DFT results

## Zn6SeS2Te3 (P31m), -1.6% biaxial strain in the (0001) plane
PBEsol results
lowest ω_opt(Γ) (< 0 if imaginary): 46.36 1/cm

## orthorhombic Ba2PbO4 (No. 55)
MACE-MPA-0 (machine-learned potential) results
atomic volume: 18.5 Å^3/atom
observed: Ba2PbO4 (I4/mmm): volume = 17.44 Å³/atom (diffraction)

## rhombohedral Cu2Sc3GaO8 (No. 166), biaxial ε_∥ = -3%, (11-20) plane
HSE06 results
maximum local spin moment: 0.789 μ_B

## tetragonal Fe5B2Si (No. 140), +0.75% [001] uniaxial strain
PET-OMat-S (machine-learned potential) results
atomic volume: 9.7 Å^3/atom

## InGa2AlP4 (Amm2), -3% biaxial strain in the (100) plane, other dimensions held
HSE06@PBE results
calculated electronic band gap: 1.87 eV

## WC-type NbN
optB88-vdW results
atomic volume: 11.1 Å^3/atom
observed: volume = 10.44 Å³/atom (diffraction)

## WMoSe4, sheet, +4% biaxial strain in its plane
GFN1-xTB (tight binding) results
total energy per atom referenced to zero strain: 32.11 meV atom⁻¹
avg. in-plane σ_2D (tension > 0): 3.759 N/m

## trigonal ordered HgS0.5Te0.5 (No. 156), +1% [0001] uniaxial strain
Stillinger-Weber (force field) results
remark: without LO-TO splitting
ω_max(Γ): 328 1/cm

## CdMnCl4, 2D slab, +1.2% equibiaxial in-plane strain
PBEsol results
maximum local spin moment: 4.331 μ_B
total energy per atom referenced to zero strain: 0.915 meV atom⁻¹
avg. in-plane σ_2D (tension > 0): 0.509 N/m

## orthorhombic Cd2ZnS3 (No. 44)
LDA results
bulk elastic modulus: 71 GPa

## tetragonal AlGe2TaO6 (No. 123)
PBEsol results
calculated electronic band gap: 1.21 eV

## rhombohedral B5N4P (No. 160), biaxial ε_∥ = -3%, (0001) plane
PBE results
DOS within ~0.2 eV of E_F: 0.088 states/eV per atom
total energy per atom referenced to zero strain: 16.82 meV atom⁻¹
mean biaxial stress (tension positive): -16.59 GPa